First-principles data

| Crystal | Symmetry | Case | Method | Remark | Calculated band gap [eV] | measured |
|---|---|---|---|---|---|---|
| Bi1 In1 Se1 Te1 | R3m | 1/1 SL | N12 | - | 0.15 | - |
| BaSrO4 | P-1 | 2 + 2 superlattice | RS-DDH | doubtful: the cells may differ in a second way, such as a distortion that only some of them made, so their differences needn't come from the stated change | 5.20 | - |
| Co2 Fe1 Ga2 Ir2 Zn1 | P4mm | 1/1 SL | HISS | - | 0.00 | - |
| Au1 In4 Rh1 | P4/mmm | - | r2SCAN-L | - | 0.00 | - |
| Ca2In2S5 | - | sheet, two layers, parallel, S over a deeper S | GW (G0W0@r2SCAN) | - | 2.33 | - |
| Al1 Fe3 Ge2 | P4/mmm | - | HSE06 hybrid DFT | - | 0.00 | - |
| Cu6SiGe | P21/m | 2 + 2 superlattice | DFT (PBEsol) | - | 0.00 | - |
| Ni1 O2 | - | 2D sheet, 2L, parallel, top-layer O over bottom-layer Ni | HSE06+D3 | - | 2.90 | - |
| C2 Cd1 Hg1 N4 | P-3m1 | 3/3 SL | MS-PBEl | - | 1.13 | - |
| Ag1 Au4 La1 | F-43m | - | WC | - | 0.00 | - |
| Ag2 Ca1 P2 Sr1 | P-3m1 | - | HSEsol | - | 0.74 | - |
| Al1 Ga1 Pd2 | P4/mmm | 3/3 SL | DFT-LDA | - | 0.00 | - |
| Ba1 Cu1 Si2 | Cmcm | - | HSE06 hybrid DFT | - | 0.00 | - |
| scheelite-type CaMoO4 | I41/a | - | r2SCAN meta-GGA | - | 3.77 | band gap = 3.87 eV (powder, optical band gap) |
| YScN2 | P4/mmm | 3 + 3 superlattice | GW (G0W0@HSE06) | - | 1.11 | - |
| F2 Mg1 P2 Sr2 Zn1 | P-4m2 | 1/1 SL | r2SCAN meta-GGA | - | 2.01 | - |
| Hf1 Pd6 Ti1 | P4/mmm | 2/2 SL | DFT (PBEsol) | - | 0.00 | - |
| As5 P5 Sb2 | Pm | 1/1 SL | DFT (PBEsol) | - | 0.00 | - |
| Co1 Ir1 Nb2 Si2 | P-4m2 | 2/2 SL | GW (G0W0@HSE06) | - | 0.83 | - |
| Co1 Cu2 La2 Ni1 Si4 | P4mm | 1/1 SL | PBEsol+DMFT | - | 0.00 | - |
| Ag4 Al2 Ba1 Sr1 | Amm2 | 1/1 SL | mBEEF | - | 0.00 | - |
| In1 Ni1 Pt1 Y1 | P6<sub>3</sub>mc | - | DFT-LDA | - | 0.00 | - |
| Co1 Fe2 Ni1 | Pmmm | - | WC | - | 0.00 | - |
| ZnSnO3 | - | sheet, two layers, parallel, O over a deeper O | BEEF-vdW | - | 0.00 | - |
| Hf1 N4 Ti2 Zr1 | P2/m | - | r2SCAN meta-GGA | - | 0.00 | - |
| ε-TiO | - | - | AM05 | - | 0.00 | - |
| Fe2 Ni1 Pt1 V1 | P2/m | 1/1 SL | PBEsol+DMFT | - | 0.00 | - |
| Ca1 Ga4 La1 | F-43m | - | r2SCAN meta-GGA | - | 0.00 | - |
| Au1 Cl4 Cs1 | C2/c | - | DFT (PBEsol) | - | 2.00 | - |
| Mg1 P2 | I4<sub>1</sub>22 | - | HSEsol | - | 1.95 | - |
| Mg5Cd5Y2 | Pmmm | 1 + 1 superlattice | HSE06 hybrid DFT | - | 0.00 | - |
| Bi1 Mg2 Sb1 Sr2 | I4mm | 1/1 SL | DFT (PBEsol) | - | 0.00 | - |